DFT results

## GaKSi in P-6m2
r2SCAN meta-GGA results
length of lattice vector c: 5.444 Å
D_calc: 2.803 g/cc
mean NN distance: 2.805 Å

## KClF2 in R-3m
r2SCAN meta-GGA results
remark: doubtful: two programs disagree under PBEsol
length of lattice vector c: 16.80 Å

## TiNiSi4 in R-3m, -1.5% uniaxial strain along [11-20]
r2SCAN meta-GGA results
length of lattice vector c: 22.73 Å
D_calc: 4.174 g/cc
mean NN distance: 2.351 Å
shortest Si nearest-neighbour distance: 2.276 Å
maximum distance from Si to its first-shell neighbors: 3.006 Å
mean strain normal to the load axis: 0.426 %

## Li2MgSiTe4 in I-42m, +1% uniaxial strain along [100]
r2SCAN meta-GGA results
length of lattice vector c: 12.58 Å
D_calc: 3.933 g/cc
mean NN distance: 2.619 Å
shortest Li nearest-neighbour distance: 2.731 Å
maximum distance from Li to its first-shell neighbors: 2.733 Å
mean strain normal to the load axis: -0.398 %

## hexagonal Gd2O3 in P-3m1, -2.4% biaxial strain in the (10-10) plane
DFT (PBEsol) results
length of lattice vector c: 5.694 Å
D_calc: 8.844 g/cc
mean NN distance: 2.283 Å
shortest O nearest-neighbour distance: 2.230 Å
maximum distance from O to its first-shell neighbors: 2.698 Å
(10-10) out-of-plane strain: 3.212 %
observed: unstrained Gd2O3 (cubic D5_3, Ia-3): density = 7.407 g/cm³

## O in P42/mnm, at 1.5 GPa
HSE06+D3 results
length of lattice vector c: 3.354 Å
D_calc: 1.693 g/cc
observed: O2 (solid) at ambient pressure: density = 1.36 g/cm³

## LaCl in C2/m
rVV10 results
remark: doubtful
length of lattice vector c: 9.597 Å

## Sn3Si2C3 in Fmm2
r2SCAN meta-GGA results
remark: doubtful
length of lattice vector c: 12.14 Å

## ordered AlP0.4Sb0.6 in R3m
r2SCAN meta-GGA results
remark: doubtful: two programs disagree under PBEsol
length of lattice vector c: 51.25 Å

## α-cristobalite SiO2 in P41212, +2% biaxial strain in the (100) plane
HSE06 hybrid DFT results
length of lattice vector c: 7.241 Å
D_calc: 2.095 g/cc
mean NN distance: 1.607 Å
shortest Si nearest-neighbour distance: 1.606 Å
maximum distance from Si to its first-shell neighbors: 1.609 Å
observed: unstrained SiO2 (cristobalite, P41212): density = 2.26 g/cm³ (X-ray density, phase in fly ash sintered at 1200 C, X-ray diffraction); unstrained SiO2 (low cristobalite, P41212): a = 4.973, c = 6.927 Å (from used silica brick, X-ray diffraction)

## CuAlTe2 in I-42d, -1.5% biaxial strain in the (100) plane
HSE06 hybrid DFT results
length of lattice vector c: 11.83 Å
D_calc: 5.262 g/cc
mean NN distance: 2.600 Å
shortest Te nearest-neighbour distance: 2.593 Å
maximum distance from Te to its first-shell neighbors: 2.623 Å
(100) out-of-plane strain: 1.632 %
observed: unstrained CuAlTe2 (chalcopyrite, I-42d): a = 5.96, c = 11.77 Å (298 K), density = 5.5 g/cm³

## Cd5SSe2Te2 in R3m
DFT (PBEsol) results
remark: doubtful
length of lattice vector c: 50.47 Å

## 10H-ZnS, +0.75% biaxial strain in the (11-20) plane
r2SCAN meta-GGA results
length of lattice vector c: 31.37 Å
D_calc: 4.097 g/cc
mean NN distance: 2.338 Å
shortest S nearest-neighbour distance: 2.338 Å
maximum distance from S to its first-shell neighbors: 2.348 Å
(11-20) out-of-plane strain: -0.584 %
observed: unstrained ZnS (phase not stated): density = 4.08 g/cm³; unstrained ZnS (wurtzite 10H, P63mc): a = 3.824, c = 31.2 Å

## rutile PbO2, -0.75% uniaxial strain along [100]
r2SCAN meta-GGA results
length of lattice vector c: 3.409 Å
D_calc: 9.403 g/cc
mean NN distance: 2.163 Å
shortest O nearest-neighbour distance: 2.163 Å
maximum distance from O to its first-shell neighbors: 2.179 Å
mean strain normal to the load axis: 0.295 %
observed: unstrained PbO2 (C4 (rutile) type, P42/mnm): a = 4.96, c = 3.39 Å; unstrained PbO2 (P42/mnm): density = 9640 kg/m³, or 9.64 g/cm³ (298 K)

## K2LiP in R3m
r2SCAN meta-GGA results
remark: doubtful: two programs disagree under PBEsol
length of lattice vector c: 17.13 Å

## Cu2AuZn5 in I4/mmm
r2SCAN meta-GGA results
remark: doubtful: two programs disagree under PBEsol
length of lattice vector c: 7.536 Å

## TaHfScO6 in P42nm, +4.5% uniaxial strain along [100]
r2SCAN meta-GGA results
length of lattice vector c: 9.426 Å
D_calc: 7.566 g/cc
mean NN distance: 2.019 Å
shortest Sc nearest-neighbour distance: 2.115 Å
maximum distance from Sc to its first-shell neighbors: 2.128 Å
mean strain normal to the load axis: -1.675 %

## O1-NiO2 in P-3m1
HSE06+D3 results
remark: doubtful: two programs disagree under rVV10
length of lattice vector c: 4.586 Å

## SnAg5 in R32, +2.4% biaxial strain in the (10-10) plane
r2SCAN meta-GGA results
length of lattice vector c: 14.82 Å
D_calc: 9.759 g/cc
mean NN distance: 2.880 Å
shortest Ag nearest-neighbour distance: 2.872 Å
maximum distance from Ag to its first-shell neighbors: 3.018 Å
(10-10) out-of-plane strain: -2.384 %

## Ni2Ge in P63/mmc, -0.5% biaxial strain in the (11-20) plane
r2SCAN meta-GGA results
length of lattice vector c: 5.006 Å
D_calc: 9.187 g/cc
mean NN distance: 2.363 Å
shortest Ge nearest-neighbour distance: 2.293 Å
maximum distance from Ge to its first-shell neighbors: 2.628 Å
(11-20) out-of-plane strain: 0.534 %
observed: unstrained Ni2Ge (B8_1, P63/mmc): a = 3.934, c = 5.056 Å

## Ti2InC in P63/mmc, +3.6% biaxial strain in the (10-10) plane
r2SCAN meta-GGA results
length of lattice vector c: 14.65 Å
D_calc: 5.812 g/cc
mean NN distance: 2.360 Å
shortest In nearest-neighbour distance: 3.118 Å
maximum distance from In to its first-shell neighbors: 3.244 Å
(10-10) out-of-plane strain: -1.321 %
observed: unstrained Ti2InC (P63/mmc): c = 14.06 Å (X-ray diffraction), density = 6.2 g/cm³ (theoretical density from lattice parameters)

## LiHF in C2/m
DFT (PBEsol) results
remark: doubtful
length of lattice vector c: 6.931 Å
∠(a, c) of the conventional cell: 102.5 °

## Li3FrS2 in P-3m1, -2% biaxial strain in the (10-10) plane
r2SCAN meta-GGA results
length of lattice vector c: 6.442 Å
D_calc: 2.584 g/cc
mean NN distance: 2.495 Å
shortest S nearest-neighbour distance: 2.224 Å
maximum distance from S to its first-shell neighbors: 2.226 Å

## MoHfS3Te in P3m1
r2SCAN+D3(BJ) results
remark: doubtful: two programs disagree under rVV10
length of lattice vector c: 13.00 Å

## RhAg2RbF6 in R-3, -0.8% biaxial strain in the (11-20) plane
r2SCAN meta-GGA results
length of lattice vector c: 14.40 Å
D_calc: 5.252 g/cc
mean NN distance: 2.128 Å
shortest Ag nearest-neighbour distance: 2.329 Å
maximum distance from Ag to its first-shell neighbors: 2.341 Å
(11-20) out-of-plane strain: 0.863 %

## Cu2SiO4 in I-42d, -0.8% biaxial strain in the (001) plane
r2SCAN meta-GGA results
remark: doubtful: two programs disagree under PBEsol
length of lattice vector c: 6.445 Å
(001) out-of-plane strain: 1.386 %

## ordered Al0.5In0.5N in P-4m2, +2% uniaxial strain along [100]
r2SCAN meta-GGA results
length of lattice vector c: 4.656 Å
D_calc: 5.467 g/cc
mean NN distance: 1.980 Å
shortest N nearest-neighbour distance: 1.920 Å
maximum distance from N to its first-shell neighbors: 2.149 Å
mean strain normal to the load axis: -0.564 %

## α-PbO in P4/nmm, -1.5% uniaxial strain along [001]
r2SCAN+rVV10 results
remark: doubtful: the pseudopotential, basis or grid may have caused an error
length of lattice vector c: 4.914 Å
observed: unstrained PbO (P4/nmm): a = 3.967, c = 4.992 Å (2 K, diffraction)

## AgSnGaF6 in P3, +1.5% biaxial strain in the (0001) plane
r2SCAN meta-GGA results
remark: doubtful: two programs disagree under PBEsol
length of lattice vector c: 4.495 Å
mean NN distance: 2.017 Å
maximum distance from Ag to its first-shell neighbors: 2.578 Å

## Bi2Sr3Se6 in R-3m, -1.5% uniaxial strain along [1-100]
r2SCAN+D3(BJ) results
length of lattice vector c: 61.75 Å
D_calc: 5.898 g/cc
mean NN distance: 2.994 Å
shortest Sr nearest-neighbour distance: 3.067 Å
maximum distance from Sr to its first-shell neighbors: 3.084 Å
mean strain normal to the load axis: 0.465 %

## LiTeO3F in C2/m
r2SCAN+D3(BJ) results
remark: doubtful: two programs disagree under rVV10
length of lattice vector c: 4.472 Å

## CdSiBi2 in I-42d, -2% uniaxial strain along [100]
r2SCAN meta-GGA results
length of lattice vector c: 12.55 Å
D_calc: 6.926 g/cc
mean NN distance: 2.746 Å
shortest Cd nearest-neighbour distance: 2.892 Å
maximum distance from Cd to its first-shell neighbors: 2.892 Å
mean strain normal to the load axis: 0.762 %